{"formula": "ordered Sn0.25Ge0.75O2", "sg": "No. 47", "case": "(001) in-plane biaxial strain of -3%", "xc": "PET-MAD-S 1.6 (machine-learned potential)", "energy relative to the unstrained cell [meV/atom]": 40.83, "mean in-plane stress, positive in tension [GPa]": -23.29}
{"formula": "TaSi3C2Ge2", "sg": "No. 156", "xc": "GFN1-xTB (tight binding)", "density of states within about 0.2 eV of the Fermi level [states/eV per atom]": 0.385}
{"formula": "calcium lead zirconium oxide (CaPb2Zr3O9)", "sg": "No. 38", "xc": "MACE-MPA-0 (machine-learned potential)", "energy of formation [eV per atom]": -2.82}
{"formula": "tantalum oxide (Ta2O5)", "sg": "No. 139", "expt.": "Ta2O5 (phase not stated): band gap = 3.85 eV (crystalline)", "xc": "optB88-vdW", "theoretical band gap [eV]": 1.59}
{"formula": "palladium cadmium arsenide (Pd3Cd3As2)", "sg": "No. 6", "xc": "PET-OMAD-S (machine-learned potential)", "remark": "doubtful: it relaxed to a cell whose proportions differ from the given one's by over 8%", "bulk modulus [GPa]": 97}
{"formula": "SiGe5N8", "sg": "Pm", "case": "+1.6% uniaxial strain along [010]", "xc": "DFT (PBE)", "uniaxial stress, positive in tension [GPa]": 5.729}
{"formula": "TaSbCl", "sg": "No. 156", "xc": "PBE+D3(BJ)", "mean Fermi velocity [10⁵ m/s]": 5.461}
{"formula": "hafnium niobium iridium oxide (HfNbIr2O8)", "sg": "No. 12", "xc": "DFT (PBE)", "lattice constant a [Å]": 9.372, "lattice constant b [Å]": 6.395, "lattice constant c [Å]": 4.687, "density [g/cm³]": 9.267, "mean distance to the nearest neighbour [Å]": 2.020, "β of the conventional cell [°]": 90.06}
{"formula": "Co3S4", "sg": "Fd-3m", "xc": "LAK", "density of states within about 0.4 eV of the Fermi level [states/eV per atom]": 0.630}
{"formula": "ordered Sn0.5Ge0.5S0.25Se0.75", "sg": "No. 6", "xc": "GW (G0W0 from PBEsol)", "theoretical band gap [eV]": 0.81}
{"formula": "matlockite PbFCl", "xc": "DFT-LDA", "hole mass (harmonic mean over directions) [m_e]": 1.654}
{"formula": "InGaS2", "sg": "P-6m2", "xc": "LDA+SOC", "hole mass (harmonic mean over directions) [m_e]": 0.279}
{"formula": "SnNaClBr2", "sg": "No. 123", "xc": "DFT (PBEsol)", "remark": "doubtful: the gap is so narrow that the bands may be crossed or inverted", "theoretical smallest direct gap [eV]": 0.137}
{"formula": "copper titanium tin oxide (Cu2TiSnO6)", "sg": "No. 146", "xc": "MACE-MPA-0 (machine-learned potential)", "energy of formation [eV per atom]": -1.64}
{"formula": "Pb5SnSe6", "sg": "P2/m", "case": "+0.8% biaxial strain in the (010) plane", "xc": "HSE06 hybrid DFT", "theoretical smallest direct gap [eV]": 0.502}
{"formula": "GaAl3N4", "sg": "Cm", "case": "-1.5% biaxial strain in the (001) plane, other dimensions held", "xc": "PET-OMAD-S (machine-learned potential)", "energy relative to the unstrained cell [meV/atom]": 6.985, "mean in-plane stress, positive in tension [GPa]": -7.204}
{"formula": "CO2", "sg": "No. 119", "xc": "r2SCAN+D3(BJ)", "hole mass (harmonic mean over directions) [m_e]": 2.148}
{"formula": "ordered CuGa0.5Al0.5O2", "sg": "No. 164", "xc": "SevenNet-l3i5 (machine-learned potential)", "energy of formation [eV per atom]": -1.70}
{"formula": "manganese platinum telluride (MnPtTe2)", "sg": "No. 44", "xc": "DFT (PBE)", "net moment [μB per atom]": 0.89}
{"formula": "half-Heusler PtMnSb", "xc": "SCAN", "remark": "doubtful", "density of states within about 0.4 eV of the Fermi level [states/eV per atom]": 0.313}
{"formula": "zinc-blende SiC", "expt.": "highest zone-centre phonon = 797.5 cm⁻¹ (3C (zinc blende), 292 K, FTIR reflectance)", "xc": "PET-OMat-S (machine-learned potential)", "remark": "without LO-TO splitting", "top optical phonon [cm⁻¹]": 777}
{"formula": "ordered W0.5Mo0.5S2", "case": "two-dimensional crystal", "xc": "MS2", "remark": "doubtful: it includes the strain energy of another functional's geometry", "energy of formation [eV per atom]": -0.88}
{"formula": "silver sodium oxide (AgNa3O2)", "sg": "No. 166", "xc": "HSE06+D3(BJ)", "theoretical band gap [eV]": 2.61}
{"formula": "PbZnSiS4", "sg": "R3m", "case": "at 1.5 GPa", "xc": "optB88-vdW", "volume [Å³ per atom]": 22.5}